First-principles data

Crystal  Symmetry  measured  Theory  Remark  Result
tetragonal LuAgS2  I41md  -  PBE  -  volume 21 Å³/atom
orthorhombic BeClF  Cmc21  -  r2SCAN  -  volume 17 Å³/atom
monoclinic Cr5Li4O11  C2/m  -  r2SCAN  -  enthalpy of formation -2.3 eV atom⁻¹
tetragonal PrOI (praseodymium oxyiodide)  P4/nmm  -  rev-vdW-DF2  4f moments left out  net spin moment 0.0 Bohr magnetons per atom
LiBF4  I41/amd  -  r2SCAN  -  r2SCAN high-frequency relative permittivity 1.89
zinc-blende lithium bromide  -  LiBr (Fm-3m): density = 3.464 g/cm³ (298 K, given as specific gravity), cohesive energy = 614 kJ/mol (heats of formation)  PBE  -  D_calc 2.82 g/cc; formation energy ΔEcp relative to the most competing phases -1067 meV atom⁻¹; cohesive energy Ec 3.07 eV atom⁻¹
orthorhombic Cu3VTe4 (copper vanadium telluride)  Fmm2  -  r2SCAN  -  computed electronic band gap 0.5 eV
triclinic UXeF9  P-1  -  r2SCAN+D4  -  D_calc 5.13 g/cc; formation energy ΔEcp relative to the most competing phases 90 meV atom⁻¹
rhombohedral CaTiO3 (calcium titanate)  R-3c  -  PBE with ACBN0's U's  -  site-averaged ACBN0 Hubbard correction U for the p manifold of the anion with the highest electronegativity 8.6 eV
tetragonal HgMg2Na3As3  P4/nmm  -  r2SCAN  -  D_calc 4.30 g/cc; formation energy ΔEcp relative to the most competing phases 35 meV atom⁻¹; cohesive energy Ec 2.36 eV atom⁻¹; DOS at the Fermi level 0.022 per eV per atom
NaMgAlN2  P2/m  -  r2SCANh  -  computed electronic band gap 3.3 eV
hexagonal NaCs2P  P63/mmc  -  r2SCAN+rVV10  -  formation energy ΔEcp relative to the most competing phases 2 meV atom⁻¹
K2PtCl6-type rubidium hexachlorotitanate  -  volume = 27.13 Å³/atom (diffraction)  PBE  -  volume 30 Å³/atom
tetragonal AlCa2SbN4  I-4  -  HSE06  -  computed electronic band gap 3.4 eV
orthorhombic Tl2PtSrBa4  Fmmm  -  PBE  -  net spin moment 0.0 Bohr magnetons per atom
tetragonal U2CN  I41/amd  -  r2SCAN+rVV10  -  D_calc 13.88 g/cc; formation energy ΔEcp relative to the most competing phases 17 meV atom⁻¹; cohesive energy Ec 7.02 eV atom⁻¹; DOS at the Fermi level 0.95 per eV per atom
rhombohedral InKI2  R-3m  -  r2SCAN  -  volume 44 Å³/atom
Cs2MgHgF6  Fm-3m  -  HSE06  -  net spin moment 0.0 Bohr magnetons per atom
tetragonal Li4SCl2  I-42m  -  r2SCANh  -  volume 25 Å³/atom
RbNaPtC2  P21/m  -  r2SCAN+rVV10  -  volume 22 Å³/atom
MnFe2B3  P21/c  -  r2SCAN  -  D_calc 6.71 g/cc; formation energy ΔEcp relative to the most competing phases 19 meV atom⁻¹; cohesive energy Ec 5.52 eV atom⁻¹; DOS at the Fermi level 0.46 per eV per atom
triclinic W2ScCuO8  P-1  -  r2SCAN  -  volume 12 Å³/atom
orthorhombic CrBaHO2  Ama2  -  r2SCAN  -  enthalpy of formation -2.1 eV atom⁻¹
tetragonal Zn2SiS4  I-4  -  r2SCAN+rVV10  -  D_calc 3.46 g/cc; cohesive energy Ec 3.79 eV atom⁻¹